{"formula": "Al₂TiO₅", "sg": "Pnnm, #58", "case": "+3% (010) biaxial strain", "xc": "HSE06 hybrid DFT", "computed energy gap [eV]": 5.54}
{"formula": "Zn₂Co₂CuO₅", "sg": "Amm2, #38", "xc": "r2SCAN meta-GGA", "computed energy gap [eV]": 0.00}
{"formula": "Ba₂HfOS₃", "sg": "Immm, #71", "case": "(001) biaxial strain, ε∥ = +1%, ε⊥ = 0", "xc": "GW (G0W0@r²SCAN)", "computed energy gap [eV]": 3.14}
{"formula": "ordered K₂CuAs₀.₅Sb₀.₅", "sg": "Amm2, #38", "xc": "HSE06 hybrid DFT", "computed energy gap [eV]": 1.74}
{"formula": "MgSn₃O₄", "sg": "I4mm, #107", "case": "in the unit cell of CdSn₃O₄", "xc": "r²SCAN+D3(BJ)", "computed energy gap [eV]": 1.56}
{"formula": "FeNi₂B", "sg": "Pnma, #62", "xc": "TM", "computed energy gap [eV]": 0.00}
{"formula": "C₁₀H₁₂P₂O₄", "sg": "P1̄, #2", "case": "pressure: 2 GPa", "xc": "HSE06+D3", "computed energy gap [eV]": 4.57}
{"formula": "Hg3STe2", "sg": "C2", "case": "C2 order with 48% unlike pairs", "xc": "r²SCANh", "computed energy gap [eV]": 1.85}
{"formula": "Pb₂ZnO₂Cl₂", "sg": "C2/m, #12", "xc": "DD-r²SCANH", "computed energy gap [eV]": 4.15}
{"formula": "Ba2In2O5", "sg": "Ima2", "case": "+1% biaxial strain in the (001) plane, other dimensions held", "experimental value": "Ba2In2O5 (Ima2): optical gap 2.94 eV (at an unstated temperature, by diffuse reflectance spectroscopy, on a polycrystal)", "xc": "r2SCAN meta-GGA", "computed energy gap [eV]": 1.34}
{"formula": "AgAuGa2Se4", "sg": "I-4", "xc": "HSE06 hybrid DFT", "computed energy gap [eV]": 0.81}
{"formula": "C₄H₅F₃O₃", "sg": "P1̄, #2", "case": "pressure: 6 GPa", "xc": "DFT-LDA", "computed energy gap [eV]": 4.64}
{"formula": "Cs₂NpCl₆", "sg": "Fm3̄m, #225", "xc": "PBEsol+SOC", "computed energy gap [eV]": 0.41}
{"formula": "Ta₄Co₇Ag", "sg": "R3̄m, #166", "case": "-2% uniaxial strain parallel to [11̄00]", "xc": "HSEsol", "computed energy gap [eV]": 0.00}
{"formula": "PdGeF6", "sg": "R-3m", "xc": "HSE06 hybrid DFT", "computed energy gap [eV]": 2.95}
{"formula": "C14H14N4O4", "sg": "P-1", "case": "at 1 GPa", "xc": "HSE06+D3(BJ)", "remark": "doubtful: the cell isn't fully relaxed", "computed energy gap [eV]": 3.14}
{"formula": "Na₂ScSbSe₄", "sg": "P2/m, #10", "xc": "WC", "computed energy gap [eV]": 1.20}
{"formula": "MgCd₂Zn₃Te₆", "sg": "Cm, #8", "case": "-1.5% (010) biaxial strain", "xc": "GW (G0W0@r²SCAN)", "computed energy gap [eV]": 2.08}
{"formula": "CaIn2I4", "sg": "C2/m", "xc": "evGW0@r²SCAN", "computed energy gap [eV]": 3.68}
{"formula": "PdNi5", "sg": "P-62m", "case": "on the lattice of MnNi5", "xc": "HLE17", "computed energy gap [eV]": 0.00}
{"formula": "beta-Li3TaO4", "sg": "C2/c", "case": "+2% uniaxial strain along [001]", "experimental value": "unstrained Li3TaO4 (C2/c): smallest direct gap 4.85 eV (diffuse reflectance)", "xc": "GLLB-SC", "computed energy gap [eV]": 7.43}
{"formula": "AuRh₇", "sg": "Fm3̄m, #225", "case": "-1.2% uniaxial strain parallel to [110]", "xc": "DFT-LDA", "computed energy gap [eV]": 0.00}
{"formula": "ZnTi₂O₄", "sg": "Fd3̄m, #227", "xc": "SOGGA", "computed energy gap [eV]": 0.00}
{"formula": "In₂CaGe", "sg": "Fm3̄m, #225", "case": "in the unit cell of Li₂CaGe", "xc": "r2SCAN meta-GGA", "computed energy gap [eV]": 0.00}